Calculated properties

compound  observed  theory  volume per atom [Å³/atom]
rutile magnesium difluoride  volume 10.87 Å³/atom (diffraction)  DFT-PBEsol  10.9